{"formula": "BaPdGa3", "sg": "Cmcm", "xc": "r2SCAN", "ΔHf [eV per atom]": -0.62}
{"formula": "CsBi2ClF6", "sg": "Amm2", "xc": "r²SCAN+rVV10", "atomic volume [Å3/atom]": 18.2}
{"formula": "PtTeS", "sg": "#156", "xc": "r²SCAN+rVV10", "calculated band gap [eV]": 0.00}
{"formula": "CuLuSi", "sg": "#186", "xc": "PBEsol", "atomic volume [Å3/atom]": 16.6, "experiment": "CuLuSi (P63/mmc): volume = 17.33 Å³/atom (diffraction)"}
{"formula": "CuNaTe", "sg": "#129", "xc": "r²SCAN, of the electrons alone, at long wavelengths", "birefringence": 0.275, "refraction index": 2.738}
{"formula": "KZnP", "sg": "P63/mmc", "xc": "HSE06", "calculated band gap [eV]": 1.77}
{"formula": "GaLi6As3", "sg": "#167", "xc": "r²SCAN+D4", "atomic volume [Å3/atom]": 18.1}
{"formula": "In6Zn3Ni2Ba", "sg": "#191", "xc": "PBEsol", "calculated band gap [eV]": 0.00}
{"formula": "ThPbTe", "sg": "#129", "xc": "PBEsol", "ρ(300 K) [μΩ-cm]": 11.9}
{"formula": "YPtSi", "sg": "Pnma", "xc": "r2SCAN", "net magnetization [μB per atom]": 0.00}
{"formula": "Ag2Pd4P", "sg": "#123", "xc": "PBEsol", "ρ(300 K) for 8 nm × 8 nm wire [μΩ-cm]": 23.6}
{"formula": "Pd2CsSi2", "sg": "#139", "xc": "r²SCAN, for the best-conducting or the mean polarisation", "remark": "above a zero of ε1 at 1.85 eV that is too damped to count", "first plasmon energy Ep (best-conducting or mean polarisation) [eV]": 18.07}
{"formula": "BaSn4O8B2", "sg": "#2", "xc": "r2SCAN", "net magnetization [μB per atom]": 0.00}
{"formula": "SrBa2GeO", "sg": "#62", "case": "temperature: 300", "xc": "Boltzmann equation in PET-MAD, on a structure that the potential relaxed and DFT didn't", "proportion of lattice thermal conductivity due to interband phonon tunnelling at 300 K (Boltzmann transport, machine-learned interatomic potential) [%]": 19, "τ_4ph⁻¹/τ_tot⁻¹ for heat-carrying phonons at T = 300 K (machine-learned potential, Boltzmann equation) [%]": 8, "phonon mean free path at which the normalized cumulative κL reaches 0.5 (BTE with an MLFF, T = 300 K) [nm]": 10.4}
{"formula": "Nb3TeBr7", "sg": "#156", "xc": "r²SCAN with spin-orbit coupling", "bandgap computed using r2SCAN with SOC [eV]": 0.87}
{"formula": "In3Zr2Y3", "sg": "#193", "xc": "r2SCAN", "atomic volume [Å3/atom]": 26.5}